Task: estimate the DFT-LDA result for ordered MoS₁.₇₅Se₀.₂₅ (space group P3m1) ((0001) in-plane biaxial strain of -0.5%).
Answer: electron band mass 0.59 m0

Q: What does DFT-LDA give for chalcopyrite magnesium silicon diphosphide (+3% biaxial strain in (001), no Poisson relaxation)?
A: The theoretical direct band gap is 1.259 eV.
As measured, unstrained MgSiP2 (chalcopyrite, I-42d) has a band gap of 2.34 eV (UV-vis-NIR transmittance).

Task: estimate the BLYP result for V₄CP₂ (space group P6̄2m) (remark: doubtful: it includes the strain energy of another functional's geometry).
Answer: enthalpy of formation -0.68 eV per atom

Task: estimate the MACE-MPA-0 (machine-learned potential) result for SrGe₆N₈ (space group Imm2).
Answer: K_0 82 GPa

Q: What does MACE-MPA-0 (machine-learned potential) give for Na2NbSbO6 (space group R-3) (R-3 order with 100% unlike pairs)?
A: The G_H is 34.66 GPa, the E_Hill is 88.92 GPa, the max. Γ phonon freq. (computed cell) is 699.4 1/cm, the ΔE vs. R3 order is 4.884 meV per atom, the Poisson's ratio (Voigt–Reuss–Hill average) is 0.283 and the longitudinal acoustic velocity (polycrystalline average) is 5.117 km/s.

Task: estimate the SevenNet-l3i5 (machine-learned potential) result for α-trisilicon tetranitride.
Answer: lowest ω_opt(Γ) (< 0 if imaginary) 186.2 1/cm

Q: What does DFT (PBE) give for BaCaSn₂O₆ (barium calcium tin oxide) (space group P4mm)?
A: The mean atomic volume is 14.2 Å³/atom.

Task: estimate the DFT (PBE) result for cubic YSn₃ (remark: doubtful).
Answer: D(E) averaged from about 0.2 eV below to about 0.2 eV above E_F 0.510 states/eV per atom and mean Fermi velocity ⟨v_F⟩ 6.882 10⁵ m/s

Task: estimate the DFT (PBE) result for HgPbSTe (space group P4/mmm) (external pressure of 1.5 GPa).
Answer: mean Fermi velocity ⟨v_F⟩ 6.466 10⁵ m/s

Q: What does r2SCAN+D3(BJ) give for Hf₃ReS₈ (hafnium rhenium sulfide) (space group Pmm2)?
A: The theoretical band gap E_g is 0.00 eV.

Task: estimate the PET-MAD-S 1.6 (machine-learned potential) result for MgTe (magnesium telluride) (space group P6₃/mmc).
Answer: enthalpy of formation -0.99 eV per atom
Measurements on MgTe (phase not stated) find a formation enthalpy of -209.3 kJ/mol (298.15 K).

Task: estimate the DFT (PBEsol) result for bcc titanium (external pressure of 6 GPa).
Answer: mean atomic volume 15.8 Å³/atom
Experiment gives Ti (Im-3m) at ambient pressure a volume of 17.68 Å³/atom (298 K, diffraction).

Task: estimate the PBE+D3(BJ) result for ZrPtS₂Se₂ (space group Pm) (using the TiPtS₂Se₂ cell parameters).
Answer: average nearest-neighbor distance ⟨d_NN⟩ 2.469 Å and ⟨d_NN⟩ (Zr site, 6-fold coordination) 2.588 Å

Q: What does DFT (r2SCAN) give for NbGe2Sb (space group R3m)?
A: The density is 7.214 g cm⁻³, the average nearest-neighbor distance ⟨d_NN⟩ is 2.645 Å, the a is 3.715 Å, the lattice parameter c is 20.80 Å and the ⟨d_NN⟩ (Nb site, 7-fold coordination) is 2.773 Å.

Q: What does r2SCAN+rVV10 give for ordered W₀.₂₅Mo₀.₇₅S₂ (space group Imm2) (remark: doubtful: it includes the strain energy of another functional's geometry)?
A: The enthalpy of formation is -1.04 eV per atom.

Q: What does DFT (PBE) give for Co2CuAl (space group P4/mmm)?
A: The Drude plasma frequency for light polarized in the basal plane is 4.497 eV, the unscreened plasma frequency along c is 3.752 eV, the orientationally averaged ρλ figure of merit is 8.202 10⁻¹⁶ Ω m², the basal-plane ρλ is 7.320 10⁻¹⁶ Ω m², the ρλ figure of merit for c-axis transport is 10.81 10⁻¹⁶ Ω m² and the Poisson's ratio (Voigt–Reuss–Hill average) is 0.306.